In the lab, InAs0.5Sb0.5 (alloy, zinc blende, F-43m) shows a band gap of 0.11 eV (film, 5 K, magneto-infrared transmission). the (11-20) CuPt-ordered InAs0.5Sb0.5 surface (8.9 Å film) was studied in r²SCAN+D3(BJ), where its computed minimum direct band gap equals 1.004 eV. the (11-20) Zn2MgS2Se surface (No. 156) (5.9 Å film) was studied in HSE06@PBE, where its computed minimum direct band gap equals 3.490 eV. Within PBEsol+D3(BJ), the (10-10) ordered Mg0.5Zn0.5Se surface (No. 166) (5.5 Å film) is found to have a computed minimum direct band gap of 1.012 eV. Within r²SCAN, InCs6As3 (No. 11) is found to have a computed minimum direct band gap of 1.061 eV.